Calculations on a nanosheet of BaF4Sn in No. 129 (1 layer) with HSE06@PBE yield a calculated band gap of 5.16 eV.

Calculations on Ge2IrPd in No. 26 with GGA-PBEsol (remark: without LO-TO splitting) yield a highest Γ-point phonon frequency of 267 cm^-1.

Calculations on a germanium dopant on a nitrogen site (next to 3 Al and 1 In) in Al3InN6Sc2 in No. 157 (1 in 18) with MACE-MPA-0 (machine-learned potential) yield an energy of substitution of 4.16 eV.

Calculations on the (11-20) surface of Ti4CrFe2Ni in R3m (10.6 Å film) with GGA-PBE (remark: doubtful) yield a density of states N(E) averaged over approximately EF ± 0.2 eV of 1.150 states/eV per atom.

With r²SCAN, we obtain for ordered Mg0.25Cd0.25Zn0.5O in No. 6 a calculated largest Eg near the Fermi energy of 1.194 eV and a calculated gap between the highest occupied and lowest unoccupied levels of 1.194 eV.

With PET-OMat-S (machine-learned potential), we obtain for CoAu in P4/mmm a formation energy from the elements of 0.25 eV/atom.

As measured, CdTe (P63mc) has a band gap of 1.47 eV (film, UV-Vis absorption). Calculations on the wurtzite CdTe (10-10) surface in No. 186 (16.2 Å film) with HSE06@PBE yield a calculated Eg^dir of 1.696 eV.

Calculations on Mg3ZnO4 in Pm-3m with rigid-ion Morse (force field) yield an elastic Debye temperature θD of 753.9 K.

Calculations on the (010) surface of Hf2CN in Pmmn (4.6 Å film) with GGA-PBEsol yield an E_vac − EF of 2.64 eV.

Calculations on AlInN4ScY in No. 8 with GGA-PBE yield a unit cell dimension a of 12.53 Å, a cell length b of 3.507 Å, a c-axis length of 6.098 Å, a ρ of 4.663 g/cc, an average distance from each atom to its closest neighbor of 2.029 Å and a conventional-cell β of 118.1 °.

Calculations on the D1a Ni4W (001) surface (7.1 Å film) with LDA yield a calculated band gap of 0.00 eV.

With GGA-PBEsol, we obtain for the NiSiV (110) surface in No. 216 (3.8 Å film) a highest spin magnetic moment among all atomic sites of 0.766 μB.